CuAg2AsS4 (I-42m) was studied in DFT (r2SCAN) (remark: without LO-TO splitting), where its highest zone-center phonon equals 352 cm-1.
Within r2SCAN+D3(BJ), ZrOHI (R-3m) (on the lattice of ThOHI) (remark: without LO-TO splitting) is found to have a highest zone-center phonon of 837 cm-1.
Ti2GaP (Cmcm) (on the lattice of Zr2GaP) was studied in PET-OMat-S (machine-learned potential) (remark: without LO-TO splitting), where its highest zone-center phonon equals 334 cm-1.
Within DFT (r2SCAN), SnSi3 (P-4m2) (remark: without LO-TO splitting) is found to have a highest zone-center phonon of 458 cm-1.
Ti2GaSb3 (P-4m2) was studied in DFT-PBEsol (remark: without LO-TO splitting), where its highest zone-center phonon equals 259 cm-1.
NaMoGa2F6 (Fm-3m) was studied in HISS (remark: without LO-TO splitting), where its highest zone-center phonon equals 563 cm-1.
Within MEAM (force field), L12 Cu3Pd (at 4.5 GPa) (remark: without LO-TO splitting) is found to have a highest zone-center phonon of 227 cm-1.
Within DFT-PBEsol, Ti2TaScP2 (I4mm) (remark: without LO-TO splitting) is found to have a highest zone-center phonon of 409 cm-1.
Mg2NaKGe4O10F2 (C2/m) (on the lattice of KNaMg2Si4O10F2) was studied in DFT (r2SCAN) (remark: without LO-TO splitting), where its highest zone-center phonon equals 943 cm-1.
Within rVV10, Ti3S3Se2Te (R3) (remark: without LO-TO splitting) is found to have a highest zone-center phonon of 338 cm-1.
Within PET-OMAD-S (machine-learned potential), Ga3NPAs (Imm2) (on the lattice of Al3NPAs) (remark: without LO-TO splitting) is found to have a highest zone-center phonon of 463 cm-1.
CoCr2SnO6 (R3) was studied in DFT (r2SCAN) (remark: without LO-TO splitting), where its highest zone-center phonon equals 649 cm-1.
Within PET-OMat-S (machine-learned potential), TaCu2Al (P4/mmm) (remark: without LO-TO splitting) is found to have a highest zone-center phonon of 281 cm-1.
ZnLaSi (I-4m2) was studied in DFT-PBEsol (remark: without LO-TO splitting), where its highest zone-center phonon equals 400 cm-1.
Within PET-OMat-S+D3(BJ) (machine-learned potential), Ga4Te3Se (Pm) (+1.5% shear strain between [100] and [010]) (remark: without LO-TO splitting) is found to have a highest zone-center phonon of 281 cm-1.
Within DFT-PBEsol, IrKF6 (R-3m) (remark: without LO-TO splitting) is found to have a highest zone-center phonon of 650 cm-1.
Within hybrid DFT (HSE06), B2NP (R3m) (remark: without LO-TO splitting) is found to have a highest zone-center phonon of 1114 cm-1.
Bi2NiLa (P4/nmm) was studied in SevenNet-l3i5 (machine-learned potential) (remark: without LO-TO splitting), where its highest zone-center phonon equals 126 cm-1.
GaZr2P (Cmcm) was studied in hybrid DFT (HSE06) (remark: without LO-TO splitting), where its highest zone-center phonon equals 410 cm-1.
D019 SnFe3 (P6_3/mmc) was studied in SevenNet-0 (machine-learned potential) (remark: without LO-TO splitting), where its highest zone-center phonon equals 208 cm-1.
TiSn2Te6 (C2/m) was studied in rVV10 (remark: without LO-TO splitting), where its highest zone-center phonon equals 209 cm-1.
Within DFT-PBEsol, gamma-Mg2SiO4 (-3% uniaxial strain along [111]) (remark: without LO-TO splitting) is found to have a highest zone-center phonon of 838 cm-1. Experimentally, unstrained Mg2SiO4 (Fd-3m) has a highest zone-centre phonon of 834 cm⁻¹ (Raman).
Within DFT-PBEsol, MoYN3 (Ama2) (remark: without LO-TO splitting) is found to have a highest zone-center phonon of 915 cm-1.
ZnCu2SiSSe3 (Cm) (+1.6% biaxial strain in the (001) plane) was studied in PBE0 (remark: without LO-TO splitting), where its highest zone-center phonon equals 467 cm-1.
Rh2RuHfB (P4/mmm) was studied in MACE-MPA-0 (machine-learned potential) (remark: without LO-TO splitting), where its highest zone-center phonon equals 586 cm-1.
Within DFT-PBEsol, RuZr2Si2 (Immm) (remark: without LO-TO splitting) is found to have a highest zone-center phonon of 445 cm-1.
Within DFT (r2SCAN), Zn3PbSTe3 (R3m) (on the lattice of HgZn3STe3) (remark: without LO-TO splitting) is found to have a highest zone-center phonon of 319 cm-1.
Al2FeSi (P6_3/mmc) was studied in DFT-PBEsol (remark: without LO-TO splitting), where its highest zone-center phonon equals 412 cm-1.
Ce4Mn4SiGe3 (I4mm) (at 20 GPa) was studied in DFT (r2SCAN) (remark: without LO-TO splitting), where its highest zone-center phonon equals 418 cm-1.
Within DFT (r2SCAN), ZnAgSc2Ba (I4mm) (remark: without LO-TO splitting) is found to have a highest zone-center phonon of 183 cm-1.
Within SG4, Cs3RbNa2Sb2 (P3m1) (remark: without LO-TO splitting) is found to have a highest zone-center phonon of 143 cm-1.
Cu3In (Pm-3m) was studied in hybrid DFT (HSE06) (remark: without LO-TO splitting), where its highest zone-center phonon equals 196 cm-1.